2H-AlN, +1.6% biaxial strain parallel to (10-10), zero out-of-plane strain by LDA (remark: without LO-TO splitting) => highest optical phonon frequency at Γ 710 cm⁻¹; vs observed: AlN (F-43m): highest zone-centre phonon 646 cm⁻¹ (film, infrared spectroscopic ellipsometry)
YF3 [Pm-3m] by vdW-DF2 (remark: without LO-TO splitting) => highest optical phonon frequency at Γ 430 cm⁻¹; vs observed: YF3 (Pnma): highest zone-centre phonon 514 cm⁻¹ (295 K, polarized Raman)
GeSiO₄ [Cmmm, #65], uniaxial strain ε = +2% along [100] by PBE => softest optical mode frequency at q = 0 (negative if unstable) 188.5 cm⁻¹, one-third of the trace of the high-frequency dielectric tensor 3.963
NiO [Fm-3m, #225] by PBEsol (remark: doubtful) => volume per atom 9 Å³ per atom; vs observed: volume 9.12 Å³/atom (diffraction)
TbNi₄As₁₂ [Im-3, #204] by PBE => lattice parameter along the a axis 8.491 Å
Ge₂SnSiO₈ [Immm, #71], ε_biax = -2.4% in the (010) plane by MACE-MPA-0 (machine-learned potential) => volume per atom 10 Å³ per atom
WP [I4₁md, #109] by SevenNet-0 (machine-learned potential) => volume per atom 15 Å³ per atom; vs observed: WP (Pnma): volume 14.39 Å³/atom (diffraction)
HgPbSe₂ [P4/mmm, #123] by PET-MAD-S 1.6 (machine-learned potential) => incompressibility 52 GPa
Co₂Ni₂GeSi₃ [Pm, #6] by revPBE => density of states within about 0.2 eV of the Fermi energy 0.377 states/eV per atom
19H-SiC [P3m1, #156], ε_biax = -2.4% in the (0001) plane by Vashishta (force field) => volume per atom 10 Å³ per atom; vs observed: unstrained SiC (P3m1): volume 10.34 Å³/atom (diffraction)
half-Heusler TiNiSn [F-43m, #216] by SevenNet-0+D3(BJ) (machine-learned potential) => GH 28.94 GPa, Hill Young's modulus EH 80.67 GPa, C11 186.2 GPa, C12 97.12 GPa, C44 21.54 GPa, Poisson's ratio from the Hill-averaged bulk and shear moduli 0.394; vs observed: shear modulus 67.5 GPa (half-Heusler, isotropic polycrystal, printed as c44, RUS), Young's modulus 171.6 GPa (half-Heusler, polycrystal, RUS), Poisson's ratio 0.271 (half-Heusler, polycrystal, hot-pressed)
Ni₂HfTiO₆ [R3, #146], ε_biax = +1.6% in the (0001) plane by r²SCAN => calculated band-gap energy 2.4 eV
B2 CuZr, +2% biaxial strain parallel to (111), zero out-of-plane strain by EAM (force field) => energy difference ΔE with respect to the unstrained lattice 11.50 meV per atom, mean in-plane stress σ∥ (positive = tensile) 5.258 GPa
K₂PtC₂ [P-3m1, #164] by PET-OMat-S (machine-learned potential) => softest optical mode frequency at q = 0 (negative if unstable) 46.46 cm⁻¹
Ag3CuNi2Sn2 [P-4m2], -0.8% biaxial strain in the (001) plane by PBEsol => calculated band-gap energy 0.0 eV
InGaN₂ [P3m1, #156] by SevenNet-0 (machine-learned potential) (remark: without LO-TO splitting) => highest optical phonon frequency at Γ 600 cm⁻¹
Hf₃ZrO₈ [P1, #1] by MACE-MPA-0 (machine-learned potential) => GH 100.3 GPa, Hill Young's modulus EH 258.2 GPa, Poisson's ratio from the Hill-averaged bulk and shear moduli 0.287, longitudinal sound velocity vl (polycrystalline) 6.055 km/s, polycrystalline transverse sound velocity 3.309 km/s, elastic Debye temperature θD 488.1 K
NbW₂CN₂ [Cm, #8], ε_biax = +0.75% in the (001) plane by r²SCAN => density of states within about 0.2 eV of the Fermi energy 0.289 states/eV per atom
W₃Mo₅ [Cmm2, #35] by EAM (force field) => GH 136.5 GPa, Hill Young's modulus EH 353.0 GPa, Poisson's ratio from the Hill-averaged bulk and shear moduli 0.293, longitudinal sound velocity vl (polycrystalline) 5.858 km/s, polycrystalline transverse sound velocity 3.170 km/s, elastic Debye temperature θD 420.1 K
rock-salt MgO by AM05 => calculated band-gap energy 4.7 eV; vs observed: band gap 7.77 eV (rocksalt, 300 K)
ZrReS₂Te₂ [P-6m2, #187], at 1 GPa by LDA => density of states within about 0.2 eV of the Fermi energy 0.941 states/eV per atom
alpha-Sn [Fd-3m, #227], ε_biax = -0.5% in the (111) plane by r²SCAN => density of states within about 0.2 eV of the Fermi energy 0.018 states/eV per atom
SnSi₃Ge₄ [Amm2, #38], ε_biax = +2.4% in the (010) plane by PBE => volume per atom 25 Å³ per atom
Sc₂GeSnO₇ [Cm, #8] by LDA => formation energy -2.8 eV atom⁻¹
Pt10GaAlP2 [Pmmm], -1.5% uniaxial strain along [100] by PBEsol => d_max from P to its first coordination shell 2.448 Å, average lateral strain 0.624 %
KBiTe₂ [R-3m, #166], at the lattice parameters of TlBiTe₂ by SevenNet-0 (machine-learned potential) => C44 16.16 GPa, Poisson's ratio from the Hill-averaged bulk and shear moduli 0.323, longitudinal sound velocity vl (polycrystalline) 2.772 km/s, polycrystalline transverse sound velocity 1.419 km/s, elastic Debye temperature θD 142.8 K
Mg2SSe [P4/mmm] by PBEsol => volume per atom 19 Å³ per atom
SiSe₂ [P-3m1, #164] by r2SCAN+D3(BJ) => volume per atom 21 Å³ per atom; vs observed: SiSe2 (Ibam): volume 28.28 Å³/atom (diffraction)
TaIr₃ [Pm-3m, #221], at the lattice parameters of HfIr₃ by revPBE => density of states within about 0.2 eV of the Fermi energy 0.380 states/eV per atom, ⟨vF⟩ 5.819 10⁵ m/s
Ge₂Sb₂Se₂Te₃ [Cm, #8], ε_biax = +1.5% in the (100) plane by HSE06 => calculated band-gap energy 0.0 eV
Y₃ScCu₄ [Im-3m, #229] by LDA => formation energy -0.2 eV atom⁻¹
MnFe₃N [Pm-3m, #221] by WC => calculated band-gap energy 0.0 eV